When a N substitutional on O in Zn2BiSbO6 (R-3) (1 in 18) is calculated with DFT-PBEsol (remark: doubtful), the total spin moment per cell is 0.412 Bohr magnetons and the largest local spin magnetic moment μ_spin is 0.102 Bohr magnetons.
We ran DFT-PBEsol on a C substitutional on P in Ca5SbP2 (Fmmm) (1 in 8) and found that its D(E) averaged from about 0.4 eV below to about 0.4 eV above E_F is 0.283 states/eV per atom.
We ran DFT-HSE06 on Te substituting for Sb (5-fold site) in a sheet of AuSb2S2 (1 in 8) (remark: doubtful) and found that its WF is 4.51 eV.
When a two-dimensional structure of germanium telluride (P3m1) (1 layer) is calculated with HSE03+SOC (remark: doubtful: this k-mesh is coarse for a metal), the ionization potential is 5.34 eV.
We ran rVV10 on a two-dimensional structure of Tl2O2ClBr (Pmm2) (2 layers) (remark: doubtful) and found that its electron affinity (EA) is 7.21 eV.
When Fe substituting for Ga in In3GaAs3Sb (R3m) (1 in 4) is calculated with DFT-r2SCAN (remark: doubtful: the moment doesn't fit the electron count, so bands are partly filled on this k-mesh), the total spin moment per cell is 4.63 Bohr magnetons and the largest local spin magnetic moment μ_spin is 3.494 Bohr magnetons.
When a two-dimensional structure of Ta2TiPt2Se10 (Cm) (2 layers) is calculated with r2SCAN+D3(BJ), the energy of cleavage is 0.46 J m⁻².
When Ba3Mg2As4(010) surface (C2/m) (6.8 Å film) is calculated with DFT-r2SCAN, the electron affinity (EA) is 2.89 eV.
We ran DFT-r2SCAN on Al substituting for Sn (site 1 of 2) in La12InSn3 (P4/mmm) (1 in 6) and found that its cell length a is 5.048 Å, its cell parameter along the c axis is 20.18 Å, its average bond length at the dopant site (12 nearest neighbors) is 3.541 Å and its atomic volume change ΔΩ/Ω_0 is -0.363 %.
When KTlLiRhF6 (F-43m) is calculated with DFT (LDA), the conduction-band effective mass is 2.01 m_0.
We ran DFT-HSE06 on alpha-tellurium dioxide(101) surface (P41212) (4.1 Å film) and found that its calculated minimum direct band gap is 3.196 eV. Measurements on bulk TeO2 (alpha-TeO2 (paratellurite), P41212) find a smallest direct gap of 3.79 eV (powder, diffuse reflectance spectroscopy).
We ran DFT-PBEsol on a Mo substitutional on Au in fluorite-type AuIn2 (1 in 8) (remark: doubtful) and found that its substitution energy E_sub is 2.53 eV.
When a neutral Ge-on-Au antisite (next to 10 Au and 2 Ge) in Au8Ge (I4/mmm) (27-atom cell, Ge-rich) is calculated with DFT-HSE06 (remark: doubtful: it includes the strain energy of another functional's geometry), the defect formation energy is 0.52 eV.
We ran DFT-r2SCAN on GdPd2Ga2Si (Cmmm) and found that its net magnetic moment μ is 1.18 μB per atom.
We ran DFT-PBEsol on ordered Hf0.5Zr2.5C2(100) surface (C2/m) (6.9 Å film) and found that its WF is 3.30 eV.
When Hf2PdP2(10-10) surface (P63/mmc) (13.5 Å film) is calculated with DFT-r2SCAN, the specific surface energy is 1.94 J m⁻².
We ran DFT-HSE06 on Al2BiSbO8(010) surface (Cmmm) (9.8 Å film) and found that its ionization potential is 8.81 eV.
When Ta4AlC3 (P63/mmc) is calculated with DFT-PBEsol, the D(E) averaged from about 0.4 eV below to about 0.4 eV above E_F is 0.296 states/eV per atom.
When a Cu substitutional on Au (11-fold site) in Au2Zn3Sn2 (P63/mmc) (1 in 12) is calculated with DFT-r2SCAN, the substitution energy E_sub is 0.40 eV.
We ran DFT-r2SCAN on Sc4RuAg3(110) surface (P4/mmm) (9.2 Å film) and found that its D(E) averaged from about 0.2 eV below to about 0.2 eV above E_F is 0.812 states/eV per atom.
When Mo3ScCo8 (P-1) (middle pair) is calculated with HSE12s, the D(E) averaged from about 0.4 eV below to about 0.4 eV above E_F is 0.515 states/eV per atom.
When CeCd3 (I4/mmm) is calculated with PET-OMat-S (machine-learned potential), the V/N is 24.8 Å3/atom.
We ran TASK on dicobalt nitride (Pnnm) and found that its calculated bandgap energy is 0.00 eV.
When Zr3Au2In (P4/mmm) is calculated with PET-OMAD-S (machine-learned potential) (remark: without LO-TO splitting), the highest phonon wavenumber at q = 0 (without LO–TO splitting) is 185 1/cm.
When a Te substitutional on Se in B1 scandium monoselenide (1 in 16) is calculated with optB88-vdW (remark: doubtful: it includes the strain energy of another functional's geometry), the substitution energy E_sub is 1.31 eV.
We ran MACE-MPA-0 (machine-learned potential) on Ni substituting for W in D019 WIr3 (P63/mmc) (1 in 6) and found that its substitution energy E_sub is 1.56 eV.
We ran DFT-r2SCAN on Fe2NiW (P4/mmm) and found that its V/N is 11.9 Å3/atom.
We ran r2SCAN+SOC on the (10-10) surface of TiNbGe (P-62m) (11.9 Å film) and found that its WF is 4.13 eV.
When Sb substituting for Si in Ba2SiS4 (Ama2) (1 in 4) is calculated with DFT-r2SCAN, the cell length a is 10.24 Å, the lattice parameter b is 10.68 Å, the cell parameter along the c axis is 7.525 Å, the average bond length at the dopant site (4 nearest neighbors) is 2.481 Å and the atomic volume change ΔΩ/Ω_0 is 2.613 %.
When LaMnAl3 (Pm-3m) is calculated with r2SCAN+SOC, the D(E) averaged from about 0.4 eV below to about 0.4 eV above E_F is 0.329 states/eV per atom.
We ran OFR2 on a Nb substitutional on Zr (4-fold site) in Zr5Si2As (Fmmm) (1 in 20) and found that its D(E) averaged from about 0.4 eV below to about 0.4 eV above E_F is 0.790 states/eV per atom.
We ran DFT-HSE06 on a neutral Ti vacancy in Ti2Pd2InSb (Fdd2) (24-atom cell) (remark: doubtful: the moment doesn't fit the electron count, so bands are partly filled on this k-mesh) and found that its calculated energy gap between occupied and unoccupied states is 0.000 eV, its total spin moment per cell is 1.75 Bohr magnetons and its largest local spin magnetic moment μ_spin is 0.647 Bohr magnetons.